Within GFN1-xTB (tight binding), tetragonal Ga3BP4 [P-4m2, no. 115] is found to have an elastic stiffness constant C44 of 52.55 GPa, a ν_VRH of 0.276, a Vickers hardness H_V from an empirical formula of 6.707 GPa, a v_L (polycrystal) of 6.308 km s⁻¹, a shear sound speed (polycrystalline) of 3.509 km s⁻¹ and a θ_D from elastic constants of 430.1 K.

Measurements on unstrained MoP2 (orthorhombic Cmc21) find a band gap of 0 eV (metallic, no gap). Within HSE06, MoP2 [C2/m] (-1.5% biaxial strain in the (001) plane) is found to have a theoretical energy band gap of 0.0 eV.

Nb2TiSiC4 [P3m1] (+1.5% shear strain between [1-100] and [0001]) was studied in PET-OMat-S (machine-learned potential), where its lowest zone-centre optic mode frequency (negative when imaginary) equals 74.68 cm⁻¹.

Within PBEsol, monoclinic In4BNP4 [Cm, no. 8] is found to have a density of states within about 0.4 eV of the Fermi energy of 0.060 states/eV per atom.

orthorhombic TiTaMo6 [Amm2, no. 38] was studied in PBEsol, where its lowest zone-centre optic mode frequency (negative when imaginary) equals 159.2 cm⁻¹, its electron-phonon coupling constant λ equals 0.277 and its 300 K electron mean free path equals 14.65 nm.

tetragonal MgScNO [P4/mmm, no. 123] was studied in r2SCAN, where its volume per atom equals 11 Å³ per atom.

Within LDA, TiMoSi4 [P4/mmm] is found to have a volume per atom of 13 Å³ per atom.

CsMgBiBr6 [P312] was studied in HSE06, where its unit-cell parameter a equals 7.232 Å, its lattice parameter c equals 8.170 Å, its density ρ equals 3.794 g/cm^3 and its mean nearest-neighbour (NN) spacing equals 2.824 Å.

As measured, Zr3N4 (cubic (c-Zr3N4), I-43d) has a band gap of 1.6 eV. rhombohedral Zr3N4 [R-3m, no. 166] was studied in HSE06, where its theoretical smallest direct gap equals 2.085 eV.

monoclinic RbKCaSnO4 [P2/m, no. 10] (+3% biaxial strain in the (001) plane) was studied in r2SCAN, where its lowest zone-centre optic mode frequency (negative when imaginary) equals 67.67 cm⁻¹, its average electronic part of the relative permittivity equals 3.450 and its long-wavelength index of refraction (isotropic average) equals 1.857.

Within BEEF-vdW, monoclinic CoAgTe4 [P2/m, no. 10] is found to have a lowest zone-centre optic mode frequency (negative when imaginary) of 51.86 cm⁻¹.

MgCd2HgTe4 [P3m1] was studied in PBEsol (remark: doubtful: two programs disagree under PBEsol), where its κ_L along the c axis at room temperature equals 1.825 W m⁻¹ K⁻¹.

Within HSE06, rhombohedral ordered MgS0.4Se0.2Te0.4 [R3m, no. 160] is found to have a volume per atom of 28 Å³ per atom.

Within PBEsol, triclinic ordered InPSTe1.5Se1.5 [P1, no. 1] is found to have a hole conductivity effective mass (directional harmonic mean) of 0.703 m₀, a polycrystalline shear modulus in the Voigt-Reuss-Hill approximation of 9.13 GPa, a Young's modulus (Voigt–Reuss–Hill average) of 23.64 GPa, a largest normal-mode wavenumber at the simulation cell's Brillouin-zone center of 514.7 cm⁻¹, a formation energy referenced to the P1 phases of InPSSe3 and InPSTe3 of 9.685 meV/atom and a ν_VRH of 0.295.

Within HSE06, tetragonal Co2ZrGe2 [I4/mmm, no. 139] (+0.8% biaxial strain in the (110) plane) is found to have a density of states within about 0.2 eV of the Fermi energy of 0.332 states/eV per atom, an energy relative to the unstrained structure of 2.201 meV/atom and an average of the two in-plane principal stresses (tension taken as positive) of 2.993 GPa.

Within HSE06, Sc3BiSe4Te2 [Cm] is found to have a theoretical energy band gap of 1.6 eV.